First-principles data

PET-OMAD-S (machine-learned potential) run on GaSb-I finished: mean atomic volume = 29 Å³ per atom
LDA run on Rb₂TeBrCl₅ in I4mm, #107 finished: effective mass of electrons = 0.42 m₀
LDA run on rhodium oxide (Rh₂O₃) in R3̄c, #167, (0001) facet, slab thickness = 7.0 Å finished: electron affinity χ = 4.8 eV
PBEsol run on manganese telluride (MnTe), (110)-oriented film, film thickness ~10 Å (remark: not the ground state) finished: density of electronic states g(E) within roughly 0.2 eV on either side of the Fermi level = 0.775 states/eV per atom, near-EF spin polarization = -32.87 %, largest atomic spin magnetic moment = 3.973 μB
PET-OMAD-S (machine-learned potential) run on strontium palladium arsenide (SrPd₂As₂) in I4/mmm, #139, Sn-for-As substitution, sublattice concentration 1/10 finished: substitution energy E_sub = 0.1 eV
r2SCAN+rVV10 run on hafnium tin selenide (HfSn₃Se₈) in R3̄m, #166 (remark: doubtful) finished: density of electronic states g(E) within roughly 0.4 eV on either side of the Fermi level = 0.116 states/eV per atom
PBEsol run on Ag2CuSn in P21/m, (010) surface, 4.6 Å film finished: surface energy σ = 0.9 J m-2
SevenNet-0 (machine-learned potential) run on intermetallic CoNi(101̄0) in R3̄m, #166, slab thickness = 5.6 Å finished: surface energy σ = 2.2 J m-2
PBE0@PBE run on cubic CsO₄Cl(110), slab thickness = 11.4 Å (remark: doubtful: the cells may differ in a second way, such as a distortion that only some of them made, so their differences needn't come from the stated change) finished: calculated minimum direct band gap = 7.548 eV
r2SCAN+D3(BJ) run on HfZrSe2Te2 in P-3m1, In substituting for Hf, 1 in 4 finished: substitution energy E_sub = 2.8 eV
PBE run on Pd₂Pt₂GeSi₃ in Pm, #6 (remark: doubtful: it includes the strain energy of another functional's geometry) finished: energy relative to the composition-weighted average of Pt₄GeSi₃ and Pd₄GeSi₃ in their Pm forms = -8.761 meV per atom
vdW-DF2 run on hafnium sulfide (HfS₃), two-dimensional (2D) nanosheet finished: electron affinity χ = 5.0 eV
PBE run on CuPt-ordered In₀.₅Al₀.₅P(112̄0), slab thickness = 4.0 Å finished: ionization potential = 5.7 eV
PBE run on ordered Cs₀.₂₅K₀.₇₅Cl in Pm3̄m, #221 finished: heat of formation = -2.0 eV per atom
HSE06@PBE run on ordered Mo₀.₅W₀.₅Se₂ in C2/m, #12, two-dimensional (2D) nanosheet, 1 ML finished: calculated energy band gap = 2.0 eV; vs experiment: Mo0.5W0.5Se2 (monolayer, P63/mmc): optical gap = 1.57 eV (monolayer, 300 K, photoluminescence)
PBEsol run on gallium aluminum arsenide (GaAl₅As₆) in P3m1, #156, Si-for-Ga substitution, sublattice concentration 1/4 finished: calculated max. energy gap near EF = 0.721 eV, calculated HOMO-LUMO gap = 0.000 eV
PBE+D3(BJ) run on BaCdSbF(100) in P4/nmm, #129, slab thickness = 7.0 Å finished: electron affinity χ = 2.7 eV
MACE-MPA-0+D3(BJ) (machine-learned potential) run on Sb2SSeTe in R3m finished: bulk modulus B = 41 GPa
PBEsol run on hcp Fe in P63/mmc, (11-20) surface, 4.9 Å film (remark: doubtful) finished: surface energy σ = 4.1 J m-2; vs experiment: Fe (Im-3m): mean surface energy = 2.1 J/m² (generally measured just below the melting point)
r2SCAN+SOC run on hafnium zirconium titanium nitride (HfZrTi₂N₄) in I4̄m2, #119, neutral N self-interstitial, simulation box of 32 atoms finished: density of electronic states g(E) within roughly 0.4 eV on either side of the Fermi level = 0.361 states/eV per atom
PBEsol run on GaNbO4 in I-4m2, (100) surface, 5.7 Å film finished: calculated energy band gap = 2.0 eV
r2SCAN+D3(BJ) run on Zr₂TiSnN₄Cl₄ in Fmm2, #42, two-dimensional (2D) nanosheet, 1 ML finished: cleavage energy Ecl = 0.2 J m-2
PBE run on Zr3TaSi2Ge2 in Fmmm finished: density of electronic states g(E) within roughly 0.4 eV on either side of the Fermi level = 0.480 states/eV per atom
r2SCAN run on Cu2O in Pn-3m, (111) surface, 4.9 Å film finished: electron affinity χ = 4.3 eV; vs experiment: Cu2O (cuprite, Pn-3m): electron affinity = 3.2 eV
HSEsol run on magnesium cadmium zinc sulfide (Mg₂CdZn₂S₅) in R3m, #160 finished: calculated energy band gap = 2.8 eV
HSE06@PBE run on LiCaP in P-62m, (10-10) surface, 18.0 Å film finished: ionization potential = 3.3 eV
r2SCAN run on MgZn3O4 in P3m1 finished: calculated max. energy gap near EF = 1.669 eV, calculated HOMO-LUMO gap = 1.669 eV; vs experiment: MgZn3O4 (alloy, P63mc): band gap = 3.83 eV (film, optical absorption)
WC run on Ni₂SiO₄ in Fd3̄m, #227, Ge-for-Si substitution, sublattice concentration 1/4 finished: total spin magnetic moment of the cell = 16 μB, largest atomic spin magnetic moment = 1.556 μB
vdW-DF-C09 run on lutetium lanthanum telluride (LuLaTe₆) in Amm2, #38, two-dimensional (2D) nanosheet, 1 ML (remark: doubtful: it includes the strain energy of another functional's geometry) finished: heat of formation = -0.9 eV per atom
PBEsol run on ordered Mg₀.₅Zn₀.₅O(100) in Pmn2₁, #31, slab thickness = 9.8 Å finished: ionization potential = 5.8 eV
PBEsol run on SbAs in R3m, #160 finished: density of electronic states g(E) within roughly 0.4 eV on either side of the Fermi level = 0.198 states/eV per atom
optB88-vdW run on Ge3Si in P-4m2, In substituting for Si, 1 in 8 (remark: doubtful: it includes the strain energy of another functional's geometry) finished: substitution energy E_sub = 0.5 eV